Calculations on cubic MgCu2Ga [Fm-3m] with GGA-PBEsol yield a DOS near EF (about ±0.2 eV) of 0.208 states/eV per atom, an average band velocity magnitude at EF of 12.38 10⁵ m/s, a shear modulus (VRH average) of 39.10 GPa, a modulus of elasticity (Hill average) of 104.2 GPa, an elastic stiffness c11 of 124.2 GPa and an elastic stiffness c12 of 93.64 GPa.
With LAK, we obtain for rhombohedral Sc3In3GaN7 [R3m] (remark: doubtful: it includes the strain energy of another functional's geometry) a formation energy of -0.9 eV atom⁻¹.
With r2SCAN+rVV10, we obtain for Hf2PtSe3STe2 [Cm] (+2% biaxial strain in the (001) plane) a calculated VBM–CBM gap of 0.4 eV.
With SevenNet-0+D3(BJ) (machine-learned potential), we obtain for monoclinic Hf2GeS4Se2 [Cm] (remark: without LO-TO splitting) an ω_max(Γ) of 311 cm^-1.
Calculations on rhombohedral Na2SiSeO6 [R3] (+0.75% (11-20) biaxial strain) with evGW0@r2SCAN yield a calculated direct band gap of 6.507 eV.
Calculations on CdY2O4 [Cmcm] with r2SCAN+D3(BJ) (remark: without LO-TO splitting) yield an ω_max(Γ) of 576 cm^-1.
Calculations on cubic HfZnCuAl [F-43m] with r2SCAN meta-GGA yield an electron-phonon coupling constant λ of 0.379 and a 300 K electron mean free path of 8.676 nm.
With r2SCAN+rVV10, we obtain for hexagonal ReMo2Se2Te4 [P-6m2] a formation energy of -0.2 eV atom⁻¹.
Calculations on monoclinic Na2Ge2O5 [C2/m] (keeping the Na2Ti2O5 lattice) with r2SCAN meta-GGA yield a lowest optical-branch frequency at the BZ center (negative for an imaginary mode) of -96.15 cm^-1, a one-third of the trace of the high-frequency dielectric tensor of 3.321 and a directionally averaged long-wavelength refractive index of 1.822.
Calculations on tetragonal CoPt [P4/nmm] (keeping the RuPt lattice) with SevenNet-0 (machine-learned potential) (remark: without LO-TO splitting) yield an ω_max(Γ) of 183 cm^-1.
With DD-PBE0, we obtain for rhombohedral Ca2SSe [R3m] a calculated direct band gap of 4.109 eV.
With r2SCAN meta-GGA, we obtain for K4BeBi2 [R-3m] a formation energy of -0.4 eV atom⁻¹.
Calculations on rhombohedral Sc2Se2Te [R3m] with rVV10 yield a harmonic mean of the directional hole effective masses of 0.413 m_0, a shear modulus (VRH average) of 20.53 GPa, a modulus of elasticity (Hill average) of 51.65 GPa, an elastic stiffness c11 of 88.29 GPa and an elastic stiffness c12 of 23.64 GPa.
With HSE06 hybrid DFT, we obtain for MnAu2 [I4/mmm] a magnetic moment per atom of 1.5 μ_B/atom. In the lab, it shows a saturation moment per atom of 1.16 μB (tetragonal, in a saturating field, field-induced ferromagnetic state, extrapolated to infinite field and 0 K, magnetization).
Calculations on rhombohedral LaSr4 [R-3m] with HSE06 hybrid DFT yield a formation energy of 0.1 eV atom⁻¹.
Calculations on MnCo2Ge [Fm-3m] (at 5 GPa) with GGA-PBEsol yield a magnetic moment per atom of 1.2 μ_B/atom. When MnCo2Ge (Fm-3m) at ambient pressure is measured, the saturation moment per atom is 1.25 μB (polycrystal, 4.2 K, magnetisation at 70 kOe).
With GGA-PBEsol, we obtain for trigonal Na3IF2 [P-3m1] (remark: doubtful) a static k value of 10.
Calculations on hexagonal Ca3ZnAl3In2 [P-62m] with r2SCAN+D3(BJ) yield a DOS near EF (about ±0.2 eV) of 0.364 states/eV per atom.
With GGA-PBEsol, we obtain for cubic MgZn3Se4 [P-43m] a bulk modulus B0 of 60 GPa.
With SCAN, we obtain for tetragonal Ba2SSe [P4/mmm] a volume per atom of 35 Å3/atom.
With SevenNet-0 (machine-learned potential), we obtain for Mo3RuCN3 [Pm] a lowest optical-branch frequency at the BZ center (negative for an imaginary mode) of 61.16 cm^-1.
With DD-r2SCANH, we obtain for orthorhombic InAl5PAs5 [Pmm2] (8 GPa) a calculated direct band gap of 2.111 eV.
With r2SCAN meta-GGA, we obtain for defect chalcopyrite CdAl2Se4 [I-4] (remark: without LO-TO splitting) an ω_max(Γ) of 373 cm^-1.
With GGA-PBEsol, we obtain for MgAgSe2O6 [C2/m] (+2.4% uniaxial strain along [100], other dimensions held) a lowest optical-branch frequency at the BZ center (negative for an imaginary mode) of 98.96 cm^-1.